We ran r²SCAN on strontium cobalt germanide (Sr$_2$CoGe) (R3m) (in the Sr$_2$IrGe lattice) (remark: doubtful: differences from other cells or methods may come from unequal k-meshes, smearings or other settings) and found that its shear modulus (Hill average) is 10.48 GPa, its Young's modulus (Hill average) is 26.51 GPa, its elastic constant C11 is 56.02 GPa, its elastic constant C12 is 16.44 GPa, its elastic constant C13 is 2.46 GPa and its elastic constant C33 is 28.81 GPa.
We ran BLYP on Cu8Ge (I4/mmm) (+1% biaxial strain in the (001) plane) and found that its density of states within about 0.2 eV of the Fermi level is 0.284 states/eV per atom.
When C$_7$H$_6$FN$_3$O$_4$S$_2$ (P1) is calculated with HSE06+BSE, the binding energy of the lowest direct exciton is 1.644 eV, the energy of the lowest bright exciton is 3.042 eV and the refractive index at 589 nm with excitons is 1.899.
We ran vdW-DF-cx on zirconium nickel silicide (ZrNiSi$_3$) (Cmmm) (remark: doubtful: it includes the strain energy of another functional's geometry) and found that its energy of formation is -0.65 eV/atom.
We ran r²SCAN on CaAu2GeS2Se2 (P21212) and found that its energy of formation is -0.74 eV/atom.
When BaPdPO6 (P312) is calculated with r²SCAN, the elastic constant C44 is 37.75 GPa, the Poisson's ratio (Hill average) is 0.321, the longitudinal speed of sound in a polycrystal is 5.960 km/s, the transverse speed of sound in a polycrystal is 3.058 km/s and the elastic Debye temperature is 428.0 K.
When PAuF6 (Fm-3m) is calculated with HSE, the computed band gap is 3.34 eV.
Experiment gives unstrained SiO2 (P3221) a volume of 13.03 Å³/atom (diffraction). We ran non-SCC DFTB (tight binding) on SiO$_2$ (P6$_3$22) (uniaxial strain ε = -2.4% along [0001]) and found that its volume is 14.6 Å³/atom.
When Nb$_7$C$_2$N$_5$ (Immm) (Immm chemical order, 43% hetero-pairs) is calculated with MACE-MPA-0 (machine-learned potential), the energy relative to the Immm order with 48% unlike pairs is 21.47 meV/atom.
We ran r²SCAN on W$_4$Ru$_2$CoCu intermetallic (Amm2) (+2% strain along [001], no Poisson relaxation) (remark: doubtful) and found that its energy relative to the unstrained cell is 7.369 meV/atom.
We ran HSE on Mo$_4$WAl intermetallic (C2/m) (biaxial ε$_∥$ = +1%, (001) plane) and found that its density of states within about 0.2 eV of the Fermi level is 0.387 states/eV per atom, its energy relative to the unstrained cell is 4.497 meV/atom and its mean in-plane stress, positive in tension is 4.661 GPa.
When AgCdAsS$_4$ (I-4) is calculated with LDA, the hole mass (harmonic mean over directions) is 0.879 m_e.
When Pd2CoIn (P4/mmm) is calculated with HSE, the bulk modulus is 139 GPa.
When La$_2$Sc$_2$HfZrPt$_4$ (C222) ([100]–[001] shear strain: +2.25%) is calculated with LDA, the density of states within about 0.2 eV of the Fermi level is 0.840 states/eV per atom.
When CsKPdSi2 (P3m1) (on the lattice of CsRbPdSi2) is calculated with LMBJ, the computed smallest direct gap is 0.861 eV.
When hafnium zirconium oxide (Hf$_2$ZrO) (Cc) (biaxial ε$_∥$ = +0.5%, (001) plane) is calculated with r²SCAN, the volume is 17.5 Å³/atom.